DFT results

| formula | space group | case | experiment | functional | remark | result |
|---|---|---|---|---|---|---|
| BeZnS2 | P-4m2 | +1.5% uniaxial strain along [001] | - | r2SCAN meta-GGA | - | orientation-averaged phonon thermal conductivity at 300 K 26.65 W/m·K; phonon thermal conductivity perpendicular to the c-axis at 300 K 29.92 W/m·K; lattice thermal conductivity in the c direction at 300 K 20.12 W/m·K; orientation-averaged phonon thermal conductivity at 300 K for isotopically pure material 29.16 W/m·K |
| orthorhombic SiSn | Iba2, No. 45 | - | - | DFT (PBEsol) | doubtful: two programs disagree under PBEsol; metallic, and in good metals electrons carry most of the heat; the lattice part leaves out scattering by electrons, so may be too high | orientation-averaged phonon thermal conductivity at 300 K 2.119 W/m·K |
| LiZnN | F-43m | - | - | PET-OMat-S+D3(BJ) (machine-learned potential) | - | orientation-averaged phonon thermal conductivity at 300 K 17.16 W/m·K; orientation-averaged phonon thermal conductivity at 300 K for isotopically pure material 20.77 W/m·K |
| tetragonal AlCuHg<sub>2</sub>Se<sub>4</sub> | I-4, No. 82 | - | - | r2SCAN meta-GGA | doubtful | orientation-averaged phonon thermal conductivity at 300 K 0.899 W/m·K; lattice thermal conductivity in the c direction at 300 K 0.861 W/m·K; orientation-averaged phonon thermal conductivity at 300 K for isotopically pure material 0.901 W/m·K |
| orthorhombic AlB<sub>2</sub>GaN<sub>4</sub> | Amm2, No. 38 | -0.8% biaxial strain in the (001) plane | - | PET-OMAD-S (machine-learned potential) | - | orientation-averaged phonon thermal conductivity at 300 K 80.10 W/m·K; orientation-averaged phonon thermal conductivity at 300 K for isotopically pure material 85.74 W/m·K |
| orthorhombic AuKS | Cmcm, No. 63 | - | - | PET-OMat-S (machine-learned potential) | doubtful: it relaxed to a cell whose proportions differ from the given one's by over 8% | orientation-averaged phonon thermal conductivity at 300 K 0.880 W/m·K; orientation-averaged phonon thermal conductivity at 300 K for isotopically pure material 0.883 W/m·K |
| ZrS2 | I4/m | - | ZrS2 (P-3m1): thermal conductivity 2.22 W/(m K) | PET-OMat-S (machine-learned potential) | - | orientation-averaged phonon thermal conductivity at 300 K 2.232 W/m·K; phonon thermal conductivity perpendicular to the c-axis at 300 K 1.417 W/m·K; lattice thermal conductivity in the c direction at 300 K 3.861 W/m·K; orientation-averaged phonon thermal conductivity at 300 K for isotopically pure material 2.240 W/m·K |
| tetragonal AlGa<sub>3</sub>N<sub>4</sub> | I-42m, No. 121 | -1.2% biaxial strain in the (001) plane | - | PET-MAD-S 1.6 (machine-learned potential) | - | orientation-averaged phonon thermal conductivity at 300 K 125.9 W/m·K; phonon thermal conductivity perpendicular to the c-axis at 300 K 126.1 W/m·K; lattice thermal conductivity in the c direction at 300 K 125.6 W/m·K; orientation-averaged phonon thermal conductivity at 300 K for isotopically pure material 138.6 W/m·K |
| B3 BeTe | - | +0.5% uniaxial strain along [001] | - | DFT (PBEsol) | - | orientation-averaged phonon thermal conductivity at 300 K 84.97 W/m·K; phonon thermal conductivity perpendicular to the c-axis at 300 K 85.18 W/m·K; lattice thermal conductivity in the c direction at 300 K 84.54 W/m·K; orientation-averaged phonon thermal conductivity at 300 K for isotopically pure material 174.8 W/m·K |
| MgZnO2 | Cmmm | -1.5% biaxial strain in the (001) plane | - | r2SCAN meta-GGA | - | orientation-averaged phonon thermal conductivity at 300 K 26.14 W/m·K; orientation-averaged phonon thermal conductivity at 300 K for isotopically pure material 27.73 W/m·K |
| ZrPtSi | F-43m | - | - | r2SCAN meta-GGA | doubtful | orientation-averaged phonon thermal conductivity at 300 K 14.80 W/m·K; orientation-averaged phonon thermal conductivity at 300 K for isotopically pure material 15.19 W/m·K |
| cubic HfMg<sub>2</sub>O<sub>4</sub> | Fd-3m, No. 227 | at 8 GPa | - | PET-MAD-S 1.6 (machine-learned potential) | - | orientation-averaged phonon thermal conductivity at 300 K 21.40 W/m·K; orientation-averaged phonon thermal conductivity at 300 K for isotopically pure material 21.83 W/m·K |
| tetragonal Al<sub>2</sub>Te<sub>4</sub>Zn | I-4, No. 82 | - | - | PET-OMat-S (machine-learned potential) | - | orientation-averaged phonon thermal conductivity at 300 K 4.909 W/m·K; phonon thermal conductivity perpendicular to the c-axis at 300 K 4.787 W/m·K; lattice thermal conductivity in the c direction at 300 K 5.153 W/m·K; orientation-averaged phonon thermal conductivity at 300 K for isotopically pure material 5.048 W/m·K |
| trigonal CdS<sub>2</sub>Zn | P3m1, No. 156 | - | - | PET-OMAD-S (machine-learned potential) | - | orientation-averaged phonon thermal conductivity at 300 K 6.984 W/m·K; phonon thermal conductivity perpendicular to the c-axis at 300 K 7.369 W/m·K; lattice thermal conductivity in the c direction at 300 K 6.216 W/m·K; orientation-averaged phonon thermal conductivity at 300 K for isotopically pure material 7.230 W/m·K |
| cubic Mg<sub>3</sub>O<sub>4</sub>Zn | Pm-3m, No. 221 | - | - | r2SCAN meta-GGA | - | orientation-averaged phonon thermal conductivity at 300 K 26.13 W/m·K; orientation-averaged phonon thermal conductivity at 300 K for isotopically pure material 27.28 W/m·K |
| trigonal CaS<sub>3</sub>Sr<sub>2</sub> | P-3m1, No. 164 | - | - | PET-OMAD-S (machine-learned potential) | - | orientation-averaged phonon thermal conductivity at 300 K 6.283 W/m·K; phonon thermal conductivity perpendicular to the c-axis at 300 K 6.594 W/m·K; lattice thermal conductivity in the c direction at 300 K 5.660 W/m·K; orientation-averaged phonon thermal conductivity at 300 K for isotopically pure material 6.348 W/m·K |
| 2H-S<sub>2</sub>Sn | - | -3% biaxial strain in the (0001) plane | S2Sn (P-3m1): thermal conductivity 3.45 W/(m K) (nanostructure, 16 nm, in the basal plane, 295 K, microfabricated thermoelectric measurement platform) | PET-MAD-S 1.6+D3(BJ) (machine-learned potential) | - | orientation-averaged phonon thermal conductivity at 300 K 12.29 W/m·K; phonon thermal conductivity perpendicular to the c-axis at 300 K 17.86 W/m·K; lattice thermal conductivity in the c direction at 300 K 1.163 W/m·K; orientation-averaged phonon thermal conductivity at 300 K for isotopically pure material 12.70 W/m·K |
| orthorhombic MgO<sub>4</sub>Zn<sub>3</sub> | Cmmm, No. 65 | -0.8% uniaxial strain along [100] | - | PET-MAD-S 1.6 (machine-learned potential) | - | orientation-averaged phonon thermal conductivity at 300 K 10.16 W/m·K; orientation-averaged phonon thermal conductivity at 300 K for isotopically pure material 10.31 W/m·K |
| rhombohedral Cd<sub>3</sub>HgTe<sub>4</sub> | R3m, No. 160 | - | - | PET-MAD-S 1.6 (machine-learned potential) | - | orientation-averaged phonon thermal conductivity at 300 K 1.611 W/m·K; phonon thermal conductivity perpendicular to the c-axis at 300 K 1.848 W/m·K; lattice thermal conductivity in the c direction at 300 K 1.137 W/m·K; orientation-averaged phonon thermal conductivity at 300 K for isotopically pure material 1.623 W/m·K |
| Cd2ZnS3 | P3m1 | - | - | PET-MAD-S 1.6 (machine-learned potential) | - | orientation-averaged phonon thermal conductivity at 300 K 7.309 W/m·K; phonon thermal conductivity perpendicular to the c-axis at 300 K 7.327 W/m·K; lattice thermal conductivity in the c direction at 300 K 7.274 W/m·K; orientation-averaged phonon thermal conductivity at 300 K for isotopically pure material 7.570 W/m·K |
| tetragonal HgMgSe<sub>2</sub> | I-42d, No. 122 | - | - | PET-OMat-S (machine-learned potential) | - | orientation-averaged phonon thermal conductivity at 300 K 0.969 W/m·K; phonon thermal conductivity perpendicular to the c-axis at 300 K 0.975 W/m·K; lattice thermal conductivity in the c direction at 300 K 0.957 W/m·K; orientation-averaged phonon thermal conductivity at 300 K for isotopically pure material 0.978 W/m·K |
| rhombohedral CMgN<sub>2</sub> | R-3m, No. 166 | -2% uniaxial strain along [11-20] | - | PET-MAD-S 1.6 (machine-learned potential) | - | orientation-averaged phonon thermal conductivity at 300 K 25.22 W/m·K; phonon thermal conductivity perpendicular to the c-axis at 300 K 24.18 W/m·K; lattice thermal conductivity in the c direction at 300 K 27.30 W/m·K; orientation-averaged phonon thermal conductivity at 300 K for isotopically pure material 26.13 W/m·K |
| monoclinic CdMg<sub>5</sub>O<sub>6</sub> | P2/m, No. 10 | - | - | PET-OMat-S (machine-learned potential) | - | orientation-averaged phonon thermal conductivity at 300 K 6.871 W/m·K; orientation-averaged phonon thermal conductivity at 300 K for isotopically pure material 7.037 W/m·K |
| beta-O<sub>3</sub>Te | - | at 8 GPa | - | PET-OMat-S+D3(BJ) (machine-learned potential) | - | orientation-averaged phonon thermal conductivity at 300 K 60.95 W/m·K; phonon thermal conductivity perpendicular to the c-axis at 300 K 52.58 W/m·K; lattice thermal conductivity in the c direction at 300 K 77.70 W/m·K; orientation-averaged phonon thermal conductivity at 300 K for isotopically pure material 63.42 W/m·K |